DFT results

ZrAuGa intermetallic in P6_3/mmc by HSE => density of states within about 0.4 eV of the Fermi level 0.529 states/eV per atom
Mo2RuPtSi2 (molybdenum ruthenium platinum silicide) in Pmc2_1, 1/1 superlattice by SOGGA => density of states within about 0.4 eV of the Fermi level 0.738 states/eV per atom
Yb4Bi2O (ytterbium bismuth oxide) in I4/mmm by r²SCAN (remark: 4f levels left out) => calculated band gap 0.77 eV
RhSi in Pnma by SCAN (remark: doubtful: it includes the strain energy of another functional's geometry) => formation energy -0.90 eV/atom [measured: RhSi (P213): formation enthalpy = -122.17 kJ/mol]
Sc4RuCu2Ga in R-3m by SevenNet-0 (machine-learned potential) => elastic constant C44 21.68 GPa, Poisson's ratio (Hill average) 0.394, longitudinal speed of sound in a polycrystal 4.824 km/s, transverse speed of sound in a polycrystal 2.018 km/s, elastic Debye temperature 261.3 K
MnPtNi6 intermetallic in P4/mmm, 1/1 superlattice by PET-OMat-S (machine-learned potential) => shear modulus (Hill average) 85.03 GPa, Young's modulus (Hill average) 220.9 GPa, Poisson's ratio (Hill average) 0.299, longitudinal speed of sound in a polycrystal 5.269 km/s, transverse speed of sound in a polycrystal 2.821 km/s, elastic Debye temperature 413.2 K
MnS2 (manganese disulfide) in P-3m1 by r2SCAN+rVV10 => formation energy -0.86 eV/atom [measured: MnS2 (Pa-3): formation enthalpy = -224 kJ/mol (298 K)]
TlRbLi2TeSe in P4mm, 1 + 1 superlattice by HSE => calculated band gap 1.93 eV
CoNiCuAl3 intermetallic in Pmma, 2/2 superlattice by SevenNet-0 (machine-learned potential) => bulk modulus 147 GPa
ZrTaV2Ge2 (zirconium tantalum vanadium germanide) in P4mm by PET-OMat-S (machine-learned potential) => volume 16.2 Å³/atom
HfVS4 (hafnium vanadium sulfide) in P-3m1 by rVV10+SOC => density of states within about 0.4 eV of the Fermi level 0.427 states/eV per atom, largest spin moment on one atom 1.132 μB, largest orbital moment on one atom, in size 0.014 μB
Ag2ZnCdInGa in Pm, 1 + 1 superlattice by DFT-LDA => density of states within about 0.4 eV of the Fermi level 0.305 states/eV per atom
ZnAs2 in I4122 by PET-MAD-S 1.6+D3(BJ) (machine-learned potential) => volume 20.9 Å³/atom [measured: ZnAs2 (P21/c): volume = 23.29 Å³/atom (diffraction)]
NiPdAl intermetallic in P4/mbm, 1/1 superlattice by HSE => density of states within about 0.4 eV of the Fermi level 0.319 states/eV per atom
MnNbCo4 intermetallic in F-43m, 1/1 superlattice by r²SCAN => calculated band gap 0.00 eV
TaSi2 (tantalum disilicide) in Pnma by optB86b-vdW => density of states within about 0.4 eV of the Fermi level 0.431 states/eV per atom
MnRhZn2 intermetallic in P4/mmm by HSEsol => density of states within about 0.4 eV of the Fermi level 0.340 states/eV per atom, spin polarisation near the Fermi level -31.25 %, largest spin moment on one atom 4.220 μB
ordered HfRuSi0.5Ge0.5 in P-6m2, 1/1 superlattice by GGA-PBEsol => density of states within about 0.4 eV of the Fermi level 0.665 states/eV per atom, shear modulus (Hill average) 58.36 GPa, Young's modulus (Hill average) 159.2 GPa, elastic constant C11 321.1 GPa, elastic constant C12 239.9 GPa, elastic constant C13 96.22 GPa
Ba2Sr2Hg3Ga intermetallic in Pm, 2/2 superlattice by r2SCAN+D3(BJ)-ATM => formation energy -0.52 eV/atom
CuDyOTe in P4/nmm by SevenNet-l3i5 (machine-learned potential) => bulk modulus 74 GPa
ordered InSe0.5S0.5, 2D form, bilayer, parallel stacking, S above a hollow site by r2SCAN+D3(BJ) (remark: doubtful) => electron affinity 4.36 eV
Pt2AuZn intermetallic in P4/mmm by r²SCAN => volume 15.4 Å³/atom
Ca2MgH6 (calcium magnesium hydride) in P-3m1 by GGA-PBEsol => volume 10.0 Å³/atom
Li2TiCrSe4 (lithium titanium chromium selenide) in P2/m by r²SCAN => formation energy -1.25 eV/atom